Simulation summary

V4WRu [Cmmm], (100) surface, 6.3 Å film; r²SCAN+SOC; surface energy: 3.19 J/m²
Nb5Tl [Cmmm]; PET-OMat-S (machine-learned potential); formation energy: 0.11 eV per atom
La4Te3S [R-3m], (11-20) surface, 4.4 Å film; r2SCAN (remark: doubtful); density of states within about 0.2 eV of the Fermi level: 0.988 states/eV per atom
Tl2SnFCl5 [I4mm]; LDA (remark: doubtful: it includes the strain energy of another functional's geometry); formation energy: -1.34 eV per atom
orthorhombic intermetallic TiNi2Cu [Pmmn]; r2SCAN; lattice constant a: 4.193 Å; lattice constant b: 5.132 Å; lattice constant c: 4.385 Å [experimental value: a = 5.067, b = 4.216, c = 4.495 Å (on the paper's own axes)]
tetragonal niobium palladium silicide (Nb2PdSi2) [P4/mbm], (101) facet, 12.7 Å film; r2SCAN; calculated band gap: 0.00 eV
(100)-oriented orthorhombic HfSbTe surface [Immm], 5.8 Å film; r2SCAN; mean distance to the nearest neighbour: 2.862 Å; distance between the film's outermost nuclei: 4.697 Å; shortest distance between two atoms: 2.759 Å
rhombohedral GeBi2Te4 [R-3m], substitutional niobium impurity at the bismuth site (Nb_{Bi}), 1 in 8; vdW-DF-C09; calculated widest gap near the Fermi level: 0.528 eV; calculated gap between filled and empty levels: 0.000 eV [experimental value: undoped GeBi2Te4 (trigonal, R-3m): band gap = 0.19 eV]
rhombohedral vanadium molybdenum carbide (VMo2C2) [R-3m], (11-20) facet, 5.9 Å film; HSE06; density of states within about 0.2 eV of the Fermi level: 0.477 states/eV per atom
orthorhombic scandium oxybromide (ScOBr) [Pmmn], 2D form, 3 layers; LDA; hole mass (harmonic mean over directions): 1.125 m_e
(110)-oriented tetragonal intermetallic ScAg2Zn surface [P4mm], 4.7 Å film; HSE06; calculated band gap: 0.00 eV
monoclinic intermetallic W5Mo7 [C2/m], substitutional manganese impurity at the tungsten site (Mn_{W}) (next to 6 Mo and 2 W), 1 in 15; HISS; density of states within about 0.4 eV of the Fermi level: 0.360 states/eV per atom; spin polarisation near the Fermi level: 1.97 %; largest spin moment on one atom: 4.100 μB
tetragonal tungsten(VI) oxide (WO3) [P4/nmm], substitutional hafnium impurity at the tungsten site (Hf_{W}), 12.5% Hf; HSE06; calculated gap between filled and empty levels: 0.000 eV
MgSc5Ir4 [P4/mmm], (101) surface, 12.3 Å film; r2SCAN; mean distance to the nearest neighbour: 2.713 Å; distance between the film's outermost nuclei: 11.52 Å; shortest distance between two atoms: 2.529 Å
MnCo2Ge [Fm-3m]; LDA (VWN); density of states within about 0.4 eV of the Fermi level: 0.484 states/eV per atom; spin polarisation near the Fermi level: 41.68 %; largest spin moment on one atom: 2.916 μB [experimental value: ordered moment = 3.25 μB (for Mn, XMCD)]
Pt5Al3 [Pbam], Pd substituting for Pt (next to 5 Al and 7 Pt), 1 in 20; r²SCAN+rVV10; density of states within about 0.4 eV of the Fermi level: 0.275 states/eV per atom
orthorhombic intermetallic La2PdCu3 [Fmmm], neutral palladium on the lanthanum site (Pd_{La}) (next to 8 Cu and 4 Pd), 36-atom cell; r2SCAN; mean outward shift of the defect site's first shell of neighbours: -0.143 Å; largest shift of a host atom: 0.695 Å
Cu3Si [P63/mmc], (0001) surface, 4.1 Å film; r²SCAN+D4; work function: 4.70 eV
monoclinic cobalt nickel indium antimonide (CoNiInSb) [P21], (100) facet, 19.4 Å film; r²SCAN-L (remark: doubtful: it includes the strain energy of another functional's geometry); surface energy: 0.42 J/m²
(101)-oriented tetragonal intermetallic LuAg4 surface [I4/m], 10.5 Å film; BEEF-vdW; work function: 4.41 eV
(11-20)-oriented rhombohedral InGa4NAs4 surface [R3m], 7.8 Å film; PBEsol; surface energy: 0.62 J/m²
rhombohedral cadmium sulphide (CdS) [R3m], (11-20) facet, 6.2 Å film; TASK; ionization potential: 6.22 eV [experimental value: CdS (P63mc): ionisation energy = 7.21 eV]
trigonal intermetallic Pt2AuAg3 [P-3m1]; HSE06 (remark: doubtful: it includes the strain energy of another functional's geometry); formation energy: -0.07 eV per atom
BaRuPtO6 [P312], (11-20) surface, 7.9 Å film; PBEsol; density of states within about 0.2 eV of the Fermi level: 0.509 states/eV per atom; spin polarisation near the Fermi level: -11.48 %; largest spin moment on one atom: 0.598 μB